Calculated properties

Formula	Space group	System	Theory	Remark	Volume [Å3/atom]	expt.
TaW3	P2/m	-	PBE	-	17	-
CGe3Si3Zr	R3m	-	r2SCAN	-	19	-
CoLi2NiO4	I-4m2	-	PBEsol	-	8	-
ordered Mg0.75Cd0.25F2	Pmmm	-	LDA	-	12	-
Cd2Ta2O7 (cadmium pyrotantalate)	Fd-3m	-	PBE	-	13	volume = 12.71 Å³/atom (diffraction)
B2 CoFe	-	-	LDA	-	11	volume = 11.66 Å³/atom (diffraction)
ordered ScGa0.5Al0.5O3	Cm	-	SevenNet-0 (machine-learned potential)	-	11	-
AlBN4Sc2	P4/mmm	-	PBE	-	10	-
SrCo2As2	I4/mmm	-	PBEsol	-	18	-
KNiN3O9	P-6c2	-	PBE+U	-	14	-
Hg2TeO3 (mercury(I) tellurite)	Pma2	at 1 gigapascals	r²SCAN+D3(BJ)	-	19	Hg2TeO3 (Pma2) at ambient pressure: volume = 19.69 Å³/atom (diffraction)
Ti2CO2	I-4m2	at 3 GPa	PBE	-	13	-
MoSSe	P3m1	biaxially strained by -3% in the (0001) plane	GFN1-xTB (tight binding)	doubtful: it relaxed to a cell whose proportions differ from the given one's by over 8%	18	-
IrPdPt2Si4	Pm	uniaxial [010] strain of -1%	PBEsol	-	15	-
CrCs2P4Zn3	C222	-	PBE	-	24	-
Ge4Ni3Y2	Cmce	-	PBE	-	16	-
K2NiF4-type strontium orthostannate	I4/mmm	biaxially strained by -1.6% in the (110) plane	PBEsol	-	15	-
Sb4Sn3	P6_3/m	at 3 gigapascals	r²SCAN+rVV10	-	26	-
PbH2	Pnma	-	r2SCAN	-	17	-
FePS3	C2/m	+1.2% biaxial strain in the (001) plane	rev-vdW-DF2	not the ground state	19	unstrained FePS3 (C2/m): volume = 19.73 Å³/atom (diffraction)
O6SnSrTi2	P4/mmm	-	PBE+U	-	12	-
MnP-type chromium phosphide	-	biaxially strained by +0.75% in the (001) plane	LDA	-	12	unstrained CrP (Pnma): volume = 12.47 Å³/atom (diffraction)
Cu2AuSn	Fm-3m	-	PET-OMat-S (machine-learned potential)	-	16	-
ordered Sn0.0625Si0.4375Ge0.5	Cm	biaxially strained by -2.4% in the (100) plane	GFN1-xTB (tight binding)	-	23	-